Simulation summary

When LaRhSi3 (I4mm) is measured, a = 4.269, c = 9.836 Å (BaNiSn3-type tetragonal, 300 K, powder X-ray diffraction). We ran PBEsol on LaRhSi3 (space group I4mm) and found that its ρ is 6.151 g/cc, its mean nearest-neighbour distance is 2.519 Å, its lattice parameter a is 4.239 Å, its cell length c is 9.795 Å and its mean first-shell distance ⟨R⟩ for the Si site is 2.463 Å.
In experiments on NaI (Fm-3m), the density is 3.667 g/cm³ (NaCl type, 293 K, X-ray) and a = 6.46 Å (300 K). We ran PBEsol on B1 sodium iodide and found that its ρ is 3.785 g/cc, its mean nearest-neighbour distance is 3.204 Å, its lattice parameter a is 6.408 Å and its mean I-site bond distance (CN = 6) is 3.204 Å.
When HfNbSi2 (space group P4/mmm) is calculated with PBEsol, the ρ is 7.768 g/cc, the mean nearest-neighbour distance is 2.595 Å, the lattice parameter a is 3.673 Å, the cell length c is 5.190 Å and the mean Si-site bond distance (CN = 6) is 2.597 Å.
We ran r²SCAN on MgCu2Ge (space group Fm-3m) and found that its ρ is 6.649 g/cc, its mean nearest-neighbour distance is 2.629 Å, its lattice parameter a is 6.071 Å and its mean Mg-site bond distance (CN = 8) is 2.629 Å.
As measured, CuAl2 (khatyrkite, I4/mcm) has a density of 4.42 g/cm³ (calculated from X-ray cell, natural crystal with minor Zn). When copper dialuminide (space group P-3m1) is calculated with PBEsol, the ρ is 4.540 g/cc, the mean nearest-neighbour distance is 2.543 Å, the lattice parameter a is 2.843 Å, the cell length c is 6.141 Å and the mean Cu-site bond distance (CN = 6) is 2.543 Å.
In experiments on Zr (hcp, P63/mmc), the density is 6.49 g/cm³ (298 K). When fcc zirconium is calculated with PBEsol, the ρ is 6.809 g/cc, the mean nearest-neighbour distance is 3.157 Å, the lattice parameter a is 4.465 Å and the mean Zr-site bond distance (CN = 12) is 3.157 Å.
When PdB (space group Pnma) is calculated with PBEsol, the ρ is 9.563 g/cc, the mean nearest-neighbour distance is 2.028 Å, the lattice parameter a is 6.164 Å, the b lattice parameter is 3.094 Å, the cell length c is 4.268 Å and the mean Pd-site bond distance (CN = 7) is 2.357 Å.
When Pt3In (Pm-3m) is measured, the density is 18.33 g/cm³ (yixunite, given as specific gravity) and a = 3.992 Å (L1_2). When L12 Pt3In is calculated with PBEsol, the ρ is 18.26 g/cc, the mean nearest-neighbour distance is 2.823 Å, the lattice parameter a is 3.993 Å and the mean In-site bond distance (CN = 12) is 2.823 Å.
When rock-salt lanthanum monoselenide (space group Fm-3m) ((001) plane strained biaxially by +1%) is calculated with PBEsol, the ρ is 6.518 g/cc, the mean nearest-neighbour distance is 3.004 Å, the shortest Se nearest-neighbour distance is 3.004 Å, the distance from Se to its farthest first-shell neighbor is 3.040 Å and the out-of-plane strain normal to (001) is -0.192 %.
In the lab, LiAl3 (Pm-3m) shows a = 4.01 Å (δ' (L1_2), precipitate in Al-Li alloys). We ran PBEsol on δ′-LiAl3 and found that its ρ is 2.276 g/cc, its mean nearest-neighbour distance is 2.830 Å, its lattice parameter a is 4.002 Å and its mean Al-site bond distance (CN = 12) is 2.830 Å.
As measured, Ta3Sn (Pm-3n) has a = 5.276 Å (A15). We ran r²SCAN on A15 Ta3Sn and found that its ρ is 14.77 g/cc, its mean nearest-neighbour distance is 2.728 Å, its lattice parameter a is 5.299 Å and its mean Ta-site bond distance (CN = 14) is 3.079 Å.
We ran PBEsol on Mo2CSi (space group P-6m2) and found that its ρ is 7.843 g/cc, its mean nearest-neighbour distance is 2.280 Å, its lattice parameter a is 2.954 Å, its cell length c is 6.499 Å and its mean Mo-site bond distance (CN = 3) is 2.198 Å.
We ran PBEsol on AuCu3-type YIn3 ((001) plane strained biaxially by -3%) and found that its ρ is 7.852 g/cc, its mean nearest-neighbour distance is 3.131 Å, its shortest In nearest-neighbour distance is 3.131 Å, its distance from In to its farthest first-shell neighbor is 3.219 Å and its out-of-plane strain normal to (001) is 2.354 %.
We ran PBEsol on Al2PSb (space group R3m) and found that its ρ is 3.482 g/cc, its mean nearest-neighbour distance is 2.466 Å, its lattice parameter a is 4.107 Å, its cell length c is 40.48 Å and its mean Sb-site bond distance (CN = 4) is 2.605 Å.
When unstrained YS (cubic, Fm-3m) is measured, the density is 4.92 g/cm³. When rock-salt yttrium monosulfide (space group Fm-3m) ((001) plane strained biaxially by -0.8%) is calculated with PBEsol, the ρ is 5.013 g/cc, the mean nearest-neighbour distance is 2.707 Å, the shortest S nearest-neighbour distance is 2.707 Å, the distance from S to its farthest first-shell neighbor is 2.733 Å and the out-of-plane strain normal to (001) is 0.143 %.
As measured, unstrained Ga (Cmce) has a density of 5.907 g/cm³ (at STP). We ran PBEsol on gallium-I (+0.5% axial strain in the [100] direction) and found that its ρ is 6.052 g/cc, its mean nearest-neighbour distance is 2.481 Å, its shortest Ga nearest-neighbour distance is 2.481 Å, its distance from Ga to its farthest first-shell neighbor is 2.787 Å and its average Poisson strain is -0.144 %.
We ran PBEsol on YLu3Ni4Sb4 (space group P-43m) and found that its ρ is 9.275 g/cc, its mean nearest-neighbour distance is 2.682 Å, its lattice parameter a is 6.207 Å, its average distance from Lu to its 4 nearest neighbors is 2.682 Å and its average distance from Y to its 4 nearest neighbors is 2.706 Å.
When LiInTe2 (I-42d) is measured, the density is 4.87 g/cm³ (tetragonal) and a = 6.419, c = 12.486 Å (tetragonal). We ran PBEsol on chalcopyrite LiInTe2 (space group I-42d) and found that its ρ is 4.826 g/cc, its mean nearest-neighbour distance is 2.746 Å, its lattice parameter a is 6.419 Å, its cell length c is 12.59 Å and its average distance from In to its 4 nearest neighbors is 2.796 Å.
When MgCuO2 (space group R3m) is calculated with r²SCAN, the ρ is 4.316 g/cc, the mean nearest-neighbour distance is 1.937 Å, the lattice parameter a is 3.202 Å and the mean Cu-site bond distance (CN = 4) is 1.963 Å.
We ran PBEsol on LuPd2Si2 (space group I4/mmm) and found that its ρ is 9.075 g/cc, its mean nearest-neighbour distance is 2.499 Å, its lattice parameter a is 4.043 Å, its cell length c is 9.941 Å and its mean Lu-site bond distance (CN = 16) is 3.141 Å.
We ran r²SCAN on AgZnP (space group F-43m) and found that its ρ is 6.402 g/cc, its mean nearest-neighbour distance is 2.581 Å, its lattice parameter a is 5.962 Å and its mean Ag-site bond distance (CN = 4) is 2.581 Å.
As measured, PbAs2O6 (P-31m) has a density of 6.42 g/cm³ (288 K) and a = 4.87, c = 5.49 Å (PbSb2O6 type). When PbAs2O6 (space group P-31m) is calculated with PBEsol, the ρ is 6.538 g/cc, the mean nearest-neighbour distance is 1.932 Å, the lattice parameter a is 4.925 Å, the cell length c is 5.478 Å and the mean Pb-site bond distance (CN = 6) is 2.537 Å.
As measured, Nb3Os (Pm-3n) has a density of 11.59 g/cm³ and a = 5.136 Å (Cr3Si type (A15)). When A15 Nb3Os is calculated with PBEsol, the ρ is 11.67 g/cc, the mean nearest-neighbour distance is 2.631 Å, the lattice parameter a is 5.111 Å and the mean Os-site bond distance (CN = 12) is 2.857 Å.
When thallium bismuth selenide (space group I4/mcm) is calculated with r²SCAN, the ρ is 7.734 g/cc, the mean nearest-neighbour distance is 3.013 Å, the lattice parameter a is 8.112 Å, the cell length c is 7.457 Å and the mean Bi-site bond distance (CN = 4) is 2.853 Å.
Experimentally, PbTiS3 (tetragonal) has a density of 5.74 g/cm³ (calculated from X-ray cell). We ran r²SCAN on PbTiS3 (space group P4mm) and found that its ρ is 4.765 g/cc, its mean nearest-neighbour distance is 2.405 Å, its lattice parameter a is 4.665 Å, its cell length c is 5.625 Å and its mean first-shell distance ⟨R⟩ for the S site is 2.380 Å.
When TiPt (Pmma) is measured, a = 4.55 Å (powder, X-ray diffraction, on the paper's own axes). When B19 TiPt is calculated with PBEsol, the ρ is 13.34 g/cc, the mean nearest-neighbour distance is 2.725 Å, the lattice parameter a is 4.572 Å, the b lattice parameter is 2.742 Å, the cell length c is 4.822 Å and the mean Ti-site bond distance (CN = 12) is 2.785 Å.
We ran PBEsol on L12 Pd3Pt and found that its ρ is 14.61 g/cc, its mean nearest-neighbour distance is 2.744 Å, its lattice parameter a is 3.881 Å, its average distance from Pd to its 12 nearest neighbors is 2.744 Å and its average distance from Pt to its 12 nearest neighbors is 2.744 Å.
When In2AlP3 (space group P3m1) is calculated with PBEsol, the ρ is 4.088 g/cc, the mean nearest-neighbour distance is 2.450 Å, the lattice parameter a is 4.059 Å, the cell length c is 9.951 Å and the mean P-site bond distance (CN = 4) is 2.488 Å.
When ordered Al0.25Sc0.25In0.5N (space group I-4m2) is calculated with r²SCAN, the ρ is 6.517 g/cc, the mean nearest-neighbour distance is 2.145 Å, the lattice parameter a is 4.520 Å, the cell length c is 8.919 Å and the mean Al-site bond distance (CN = 6) is 2.177 Å.
We ran PBEsol on ordered YCd0.25Hg0.75 (space group Im-3m) and found that its ρ is 8.981 g/cc, its mean nearest-neighbour distance is 3.179 Å, its lattice parameter a is 7.341 Å, its average distance from Cd to its 8 nearest neighbors is 3.179 Å and its average distance from Hg to its 8 nearest neighbors is 3.179 Å.
In the lab, BaHI (P4/nmm) shows a density of 4.8 g/cm³ (PbClF type, 298 K) and a = 4.83 Å (tP6). We ran PBEsol on barium hydride iodide (space group P4/nmm) and found that its ρ is 5.363 g/cc, its mean nearest-neighbour distance is 2.936 Å, its lattice parameter a is 4.668 Å, its cell length c is 7.538 Å and its mean H-site bond distance (CN = 4) is 2.673 Å.
We ran PBEsol on InAl2P2Sb (space group P3m1) and found that its ρ is 3.983 g/cc, its mean nearest-neighbour distance is 2.471 Å, its lattice parameter a is 4.073 Å, its cell length c is 10.23 Å and its mean Sb-site bond distance (CN = 4) is 2.689 Å.